compound, space group, method, E_f [eV/atom], measured
Pd13B2, P-1, r²SCAN, -0.17, -
Zr6N5, C2/m, GGA-PBEsol, -1.81, -
YAsS, Pnma, r2SCANh, -1.82, -
olivine-type NaHoGeO4, -, r²SCAN, -2.71, -
CaZrN2, R-3m, r²SCAN, -1.77, -
CaAg2, P63/mmc, r²SCAN, -0.26, CaAg2 (Imma): formation enthalpy = -72 kJ/mol (by solution calorimetry)
Ca3GeN3, R-3, r2SCANh, -0.97, -
Mg8Hg7SiO16, C2/m, B3LYP, -1.66, -
Hg2CdTeSe2, Cmc21, r2SCAN+rVV10, -0.34, -
CdInCrS4, Imma, r²SCAN, -0.89, -
NiAs-type titanium arsenide, -, GGA-PBEsol, -0.96, -
BiGe2Te4, C2/m, r2SCAN+rVV10, -0.04, -